First-principles data

Calculations on ThCr2Si2-type BaRh₂As₂ (+2% axial strain along [100] at fixed cross-section) with r²SCAN yield a density of states within about 0.2 eV of the Fermi level of 0.723 states/eV per atom, an energy relative to the unstrained cell of 3.989 meV/atom and a uniaxial stress, positive in tension of 2.885 GPa.
Calculations on Zr₂TiC₃ in #139 with GGA-PBE yield a density of 6.039 g/cm³, a mean distance to the nearest neighbour of 2.234 Å, a lattice constant a of 3.263 Å, a lattice constant c of 13.76 Å and a mean distance from the Ti site to its 6 nearest neighbours of 2.278 Å.
With WC, we obtain for InScN₂ in #160 a formation energy of -1.0 eV/atom.
With SCAN, we obtain for Mg₆SiSnGe in #44 ((010) plane strained biaxially by +2.4%) (remark: doubtful: so small a gap may close between the k-points) a computed band gap of 0.1 eV.
Calculations on AlN in F-43m with PBE+D3(BJ) yield a volume of 10 Å³/atom. As measured, AlN (P63mc) has a volume of 10.43 Å³/atom (diffraction).
With HSE06@PBE, we obtain for Ba₄Hf₃ZrO₁₀S₂ in #99 (biaxially strained by +2% in the (001) plane, cell otherwise fixed) a computed smallest direct gap of 3.587 eV.
Calculations on Mg₂Zn₃O₅ in #44 with GGA-PBEsol yield a mean electron effective mass of 0.24 m_e.
With GGA-PBE, we obtain for InGaAsSb in R3m a lattice constant a of 4.385 Å, a lattice constant c of 21.68 Å, a density of 5.259 g/cm³, a mean distance to the nearest neighbour of 2.655 Å, a shortest distance from As to its first shell of neighbours of 2.630 Å and a longest distance from As to its first shell of neighbours of 2.671 Å.